Computed values

r²SCAN+rVV10 predicts that SiAs4Se8 (F-43m) has a slope of E$_g$ versus pressure of 4.0 meV/GPa, a computed volume deformation potential of the band gap a$_V$ of -0.16 eV, a computed slope of the minimum direct gap vs. ln(V/V$_0$) of -0.57 eV and a B of 41.0 GPa.
r²SCAN+U predicts that FeO$_6$RhTe (No. 102) has a slope of E$_g$ versus pressure of 22.6 meV/GPa, a computed volume deformation potential of the band gap a$_V$ of -4.87 eV, a computed slope of the minimum direct gap vs. ln(V/V$_0$) of -4.87 eV, a volume scaling exponent of the magnetic moment of 0.06 and a B of 216 GPa.
DFT (r2SCAN) predicts that Be$_2$K$_2$O$_9$Si$_3$ (No. 14) has a slope of E$_g$ versus pressure of 61.3 meV/GPa, a computed volume deformation potential of the band gap a$_V$ of -4.79 eV, a computed slope of the minimum direct gap vs. ln(V/V$_0$) of -4.63 eV and a B of 78.2 GPa.
r²SCAN+rVV10 predicts that Ba$_2$GeOZn (No. 11) has a slope of E$_g$ versus pressure of -2.7 meV/GPa, a computed volume deformation potential of the band gap a$_V$ of 0.13 eV, a computed slope of the minimum direct gap vs. ln(V/V$_0$) of 0.93 eV and a B of 47.1 GPa.
r²SCAN+U predicts that CuF$_6$GaNi (No. 163) has a slope of E$_g$ versus pressure of -17.5 meV/GPa, a computed volume deformation potential of the band gap a$_V$ of 1.10 eV, a computed slope of the minimum direct gap vs. ln(V/V$_0$) of 1.06 eV, a volume scaling exponent of the magnetic moment of 0.07 and a B of 62.7 GPa.
DFT (r2SCAN) predicts that LaAcO2(O2) (Cm) has a slope of E$_g$ versus pressure of 21.0 meV/GPa, a computed volume deformation potential of the band gap a$_V$ of -2.51 eV, a computed slope of the minimum direct gap vs. ln(V/V$_0$) of -2.62 eV and a B of 119 GPa.
DFT (r2SCAN) predicts that MgS (No. 160) has a slope of E$_g$ versus pressure of 87.4 meV/GPa, a computed volume deformation potential of the band gap a$_V$ of -5.23 eV, a computed slope of the minimum direct gap vs. ln(V/V$_0$) of -5.23 eV and a B of 59.9 GPa. When MgS (Fm-3m) is measured, the bulk modulus is 78.9 GPa (powder, high-pressure equation of state).
r²SCAN+U gives MgMnO$_2$ (No. 11) a slope of E$_g$ versus pressure of 25.4 meV/GPa, a computed volume deformation potential of the band gap a$_V$ of -4.11 eV, a computed slope of the minimum direct gap vs. ln(V/V$_0$) of -4.14 eV, a volume scaling exponent of the magnetic moment of 0.10 and a B of 162 GPa.
DFT (r2SCAN) gives CuGe$_5$O$_{14}$Pb$_3$ (No. 15) a slope of E$_g$ versus pressure of 7.4 meV/GPa, a computed volume deformation potential of the band gap a$_V$ of -0.58 eV, a computed slope of the minimum direct gap vs. ln(V/V$_0$) of -0.65 eV and a B of 78.1 GPa.
DFT (r2SCAN) predicts that Cu$_3$Ho$_2$RbS$_5$ (No. 63) (remark: 4f levels left out) has a slope of E$_g$ versus pressure of -34.7 meV/GPa, a computed volume deformation potential of the band gap a$_V$ of 2.09 eV, a computed slope of the minimum direct gap vs. ln(V/V$_0$) of 0.04 eV and a B of 60.3 GPa.
r²SCAN+rVV10 predicts that Au$_2$BiK$_4$Sb (No. 38) has a slope of E$_g$ versus pressure of 4.8 meV/GPa, a computed volume deformation potential of the band gap a$_V$ of -0.09 eV, a computed slope of the minimum direct gap vs. ln(V/V$_0$) of 0.05 eV and a B of 18.8 GPa.
DFT (r2SCAN) gives β-AgBiSe$_2$ a slope of E$_g$ versus pressure of -13.8 meV/GPa, a computed volume deformation potential of the band gap a$_V$ of 0.84 eV, a computed slope of the minimum direct gap vs. ln(V/V$_0$) of 0.43 eV and a B of 61.0 GPa.